Calculated properties

ordered In₀.₅Ga₀.₅As (space group Pmn2₁, no. 31), (100) slab, d_slab = 12.4 Å by r2SCAN meta-GGA → E_surf 0.51 J/m^2
rock-salt HfN (space group Fm-3m) by DFT (PBEsol) → average volume per atom 11.3 A^3/atom; vs lab value: volume 11.53 Å³/atom (diffraction)